Within rev-vdW-DF2, BrHgI (Cmc2₁, No. 36) (pressure: 1 GPa) is found to have a computed band gap of 1.54 eV. Measurements on BrHgI (alloy, Cmc21) at ambient pressure find a band gap of 2.7 eV (approximate absorption edge from UV-vis diffuse reflectance).

Within GGA-PBEsol, N₂PbTi₄ (Cmcm, No. 63) is found to have a computed band gap of 0.00 eV.

CSi₃Sn₄ (Amm2, No. 38) (-1% biaxial strain parallel to (001)) was studied in HSE06 hybrid DFT, where its computed band gap equals 0.00 eV.

B20 CoGe (P213) (+1.5% biaxial strain in the (111) plane) was studied in HSE06 hybrid DFT, where its computed band gap equals 0.00 eV. In experiments on unstrained CoGe (P213), the band gap is 0 eV (metallic, no gap).

C₁₀H₂Cl₂O₂S₂ (C2/c, No. 15) was studied in optB88-vdW, where its computed band gap equals 0.87 eV.

Within HSE06+D3, C4H20B4Cl2N2O6 (P-1) (at 0.5 GPa) is found to have a computed band gap of 5.40 eV.

Na2PtS2 (Immm) (+1.6% uniaxial strain along [010], other dimensions held) was studied in GGA-PBEsol, where its computed band gap equals 0.61 eV.

RbBaTeF (P4/nmm) was studied in HSE06 hybrid DFT, where its computed band gap equals 2.60 eV.

K2MgCl2I2 (I4/mmm) (at 0.5 GPa) was studied in HSE06 hybrid DFT, where its computed band gap equals 4.77 eV.

Within HISS, Ti2CoPd2Si4 (P-3m1) is found to have a computed band gap of 0.00 eV.

BPbZr₂ (R-3m, No. 166) was studied in HISS, where its computed band gap equals 0.00 eV.

AgCu₂In₂NiZr₂ (P-4m2, No. 115) was studied in GGA-PBEsol, where its computed band gap equals 0.00 eV.

Within HSE06 hybrid DFT, ordered Sr₂PCl₀.₅I₀.₅ (R-3m, No. 166) (cell parameters taken from Ca₄P₂ClI) is found to have a computed band gap of 1.73 eV.

Within HSE12s, Cs2PdF3Br (Amm2) is found to have a computed band gap of 3.78 eV.

C₃H₃BrN₂O₃ (P2₁/m, No. 11) (-0.5% biaxial strain parallel to (100)) was studied in HSEsol, where its computed band gap equals 4.27 eV.

Within HSE06 hybrid DFT, ramsdellite O₂Ti (Pnma, No. 62) (+2% biaxial strain parallel to (100)) is found to have a computed band gap of 4.06 eV. Measurements on unstrained O2Ti (tetragonal) find a band gap of 3.1 eV.

Ru₂TaTi (Pmma, No. 51) was studied in GGA-PBEsol, where its computed band gap equals 0.00 eV.

Within HSE06 hybrid DFT, alpha-MoB2 (P6/mmm) (+1.5% biaxial strain in the (11-20) plane) is found to have a computed band gap of 0.00 eV. In experiments on unstrained MoB2 (hexagonal, P6/mmm), the band gap is 0 eV (metallic, no gap).

Within PBEsol+D3(BJ), Ba₅Ga (P4/mmm, No. 123) is found to have a computed band gap of 0.00 eV.

Within HSE06 hybrid DFT, Ba₂F₂IrRhSb₂ (P-4m2, No. 115) is found to have a computed band gap of 0.00 eV.

Within r2SCAN meta-GGA, Ir₃Sc₄ (R-3m, No. 166) (ε = +1% along [11-20], all other strain components zero) is found to have a computed band gap of 0.00 eV.

S₂Zr (R-3m, No. 166) was studied in HSEsol, where its computed band gap equals 1.48 eV. When S2Zr (P-3m1) is measured, the band gap is 1.7 eV.

C₁₂H₄Br₄O₂ (P2₁/c, No. 14) (pressure: 6 GPa) was studied in r2SCAN meta-GGA, where its computed band gap equals 0.78 eV.

ordered Hg₀.₅Mg₀.₅Se (Pmmn, No. 59) was studied in HSE06 hybrid DFT, where its computed band gap equals 0.00 eV.

Within r2SCAN meta-GGA, BGa₄In₃Sb₈ (P3m1, No. 156) (ε = +2.4% along [11-20], all other strain components zero) is found to have a computed band gap of 0.00 eV.

FOSc (Pmmn, No. 59) was studied in LDA (VWN), where its computed band gap equals 4.50 eV.

Within HSE06 hybrid DFT, NSnZr₃ (Cmcm, No. 63) is found to have a computed band gap of 0.00 eV.

ordered HfSnS₂.₅Se₁.₅ (Pm, No. 6) (cell parameters taken from Hf₂Ti₂S₅Se₃) was studied in TM, where its computed band gap equals 0.00 eV.

Within r2SCAN meta-GGA, Ag₃BiO₄ (I-42m, No. 121) is found to have a computed band gap of 0.00 eV.

As₂CsMg₃PZn (Pmm2, No. 25) (ε_biax = -1.5% in the (010) plane, all other strains zero) was studied in GW (G₀W₀@r²SCAN), where its computed band gap equals 1.86 eV.

Within LDA (VWN), MoNi₃ (Pm-3n, No. 223) is found to have a computed band gap of 0.00 eV.

Within r2SCAN meta-GGA, SrMgSn2Se4 (Cmmm) (-1.5% biaxial strain in the (100) plane) is found to have a computed band gap of 0.00 eV.